Simulation summary

Formula; Space group; Case; experiment; Method; Remark; Result
Nb4Ga2GeC; P-3m1; -; -; SevenNet-l3i5 (machine-learned potential); doubtful: it relaxed to a cell whose proportions differ from the given one's by over 8%; softest optical mode frequency at q = 0 (negative if unstable) 68.23 1/cm
VPd7; I4/mmm; +2% biaxial strain in the (110) plane; -; r2SCAN; -; volume 15 A^3/atom
ordered Mg₀.₅Zn₀.₅S₀.₈₇₅Se₀.₁₂₅; P3m1; ε_biax = +1.5% in the (101̄0) plane; -; PBEsol; -; volume 22 A^3/atom
Ba₂RuAu; R3m; -; -; PBEsol; -; electronic density of states near the Fermi level (within about 0.2 eV) 0.812 states/eV per atom
ordered InP₀.₅Sb₀.₅; P4̄m2; -; -; MACE-MPA-0 (machine-learned potential); -; softest optical mode frequency at q = 0 (negative if unstable) 33.14 1/cm
Sc₂GeO₄; Fd3̄m; -; -; DD-PBE0; -; calculated smallest direct gap 3.711 eV
Sr₂PtIn₃Ga₄; P4̄m2; -; -; HSE06; -; enthalpy of formation -0.5 eV/atom
NaLaTi2O6; P4/mmm; -; -; MACE-MPA-0 (machine-learned potential); -; "Hill shear modulus 95.52 GPa; VRH-averaged elastic modulus E 245.3 GPa; elastic tensor component C11 330.7 GPa; elastic tensor component C12 100.6 GPa; elastic tensor component C13 130.3 GPa; elastic tensor component C33 319.3 GPa"
RbCdCO3F; P-6m2; -; -; r²SCAN+D3(BJ); doubtful; harmonic mean of the directional hole effective masses 5.447 mₑ
CuAgGa2Se4; Aem2; -; -; PET-OMAD-S (machine-learned potential); -; "Hill shear modulus 21.08 GPa; VRH-averaged elastic modulus E 56.61 GPa; Γ-point frequency of the computational cell's topmost phonon branch 261.9 1/cm; total-energy difference E − E(ordered I4̄) 32.49 meV atom⁻¹; VRH Poisson's ratio 0.343; polycrystalline longitudinal sound velocity 3.950 km s⁻¹"
Na₂TiF₆; P3̄1m; -; -; PBEsol; -; calculated energy gap 4.9 eV
Cu₆SnO₈; Fm3̄m; under 6 GPa pressure; -; MACE-MPA-0 (machine-learned potential); -; volume 13 A^3/atom
WNi₅Al₄; P4/mmm; -; -; HSE06; -; electronic density of states near the Fermi level (within about 0.2 eV) 0.430 states/eV per atom
Pb₂HgSnTeSe₃; Pm; under 3 GPa pressure; -; r2SCAN; -; "lattice parameter along the a axis 7.490 Å; b 4.217 Å; unit-cell parameter c 7.457 Å; density 8.319 g/cm^3; mean NN distance 2.902 Å; shortest center-to-vertex distance in the Te coordination polyhedron 2.941 Å"
CuSnSb₂; I4̄2d; -; -; TASK; -; electronic density of states near the Fermi level (within about 0.2 eV) 0.489 states/eV per atom
Fe₅RhCu₂; I4/mmm; -; -; r2SCAN; -; total magnetic moment per atom 1.9 μ_B/atom
Sc₄CoAg₃; P4/mmm; uniaxial strain ε = +2.4% along [001]; -; r2SCAN; -; calculated energy gap 0.0 eV
ordered Ta₁.₅Nb₀.₅WCo; Pmm2; -; -; LDA; doubtful: it includes the strain energy of another functional's geometry; enthalpy of formation -0.1 eV/atom
TaNbNi₃; P4mm; -; -; r²SCAN+rVV10; -; electronic density of states near the Fermi level (within about 0.2 eV) 0.511 states/eV per atom
Ba₂Hg₂PBiO; Cm; -; -; SG4; doubtful: the cells may differ in a second way, such as a distortion that only some of them made, so their differences needn't come from the stated change; electronic density of states near the Fermi level (within about 0.2 eV) 0.084 states/eV per atom
B2 BaS; -; under 6 GPa pressure; -; HSE06; doubtful; harmonic mean of the directional hole effective masses 0.441 mₑ
CClN; Pmmn; under 3 GPa pressure; -; PET-OMat-S+D3(BJ) (machine-learned potential); -; softest optical mode frequency at q = 0 (negative if unstable) 92.47 1/cm
In₃Sb₂As; I4̄m2; -; -; PBEsol; -; enthalpy of formation -0.1 eV/atom
HfPdAgAl; F-43m; -; -; r2SCAN; -; "lattice parameter along the a axis 6.467 Å; density 10.31 g/cm^3; mean NN distance 2.800 Å"
MoAs₂; C2/m; ε_biax = +1.2% in the (001) plane; -; SCAN+rVV10; -; electronic density of states near the Fermi level (within about 0.2 eV) 0.359 states/eV per atom
Li₂HgSiSSe₃; Cm; -; -; PET-MAD-S 1.6 (machine-learned potential); -; softest optical mode frequency at q = 0 (negative if unstable) 44.34 1/cm
ordered Mg₀.₂₅Cd₀.₇₅S; R3m; -; -; HSE06; -; "lattice parameter along the a axis 4.124 Å; unit-cell parameter c 40.40 Å; density 4.100 g/cm^3; mean NN distance 2.510 Å"
Cs₂NaFeBr₆; Fm3̄m; -; -; PET-OMat-S (machine-learned potential); not the ground state; bulk modulus B 18 GPa
Ru₂CuNiAl₄; P4mm; -; -; HSE06; -; calculated energy gap 0.0 eV
U3O8; P-31m; +1.8% shear strain between [1-100] and [11-20]; U3O8 (Amm2): band gap = 1.89 eV (film, UV-vis spectroscopy); HSE06; doubtful; calculated energy gap 0.6 eV
BiNS₂F₆; Cmmm; -; -; PBEsol+D3; doubtful; CBM effective mass 1.31 mₑ
Ca₄AuCu₃; Pmm2; -; -; PBEsol; -; calculated energy gap 0.0 eV